First-principles data

| Formula | Space group | Case | Theory | Remark | V/N [A^3/atom] | experiment |
|---|---|---|---|---|---|---|
| Sc4Mn4PbSi3 | I4mm | FM state | DFT-HSE06 | doubtful | 19 | - |
| Zn4SeTe2S | Cm | - | SG4 | - | 24 | - |
| CdHgMn2S4 | I-42m | - | DFT-PBEsol | - | 23 | - |
| RbLiCuAs | P21/m | +3% biaxial strain in the (001) plane | DFT-HSE06 | - | 27 | - |
| PtAuAg10 | Cm | uniaxial strain ∥ [010]: +1.6% | PET-MAD-S 1.6 (machine-learned potential) | - | 17 | - |
| C2F6Zn | P21/c | at a pressure of 2 GPa | r2SCAN+D3(BJ) | - | 12 | - |
| ZnSiO3 | R3c | - | vdW-DF | - | 9 | ZnSiO3 (C2/c): volume = 11.05 Å³/atom (diffraction) |
| elpasolite Cs2NaInCl6 | - | - | DFT-HSE06 | - | 30 | - |
| SrPbSi | Pnma | - | vdW-DF-cx | - | 28 | - |
| Pb2Hf2ZrO8 | C2/m | - | DFT-PBEsol | - | 15 | - |
| MgTl2P2 | P63/mmc | - | MS1 | - | 24 | - |
| Ga6PAs2Sb3 | P1 | - | DFT-PBEsol | doubtful: it relaxed to a cell whose proportions differ from the given one's by over 8% | 25 | - |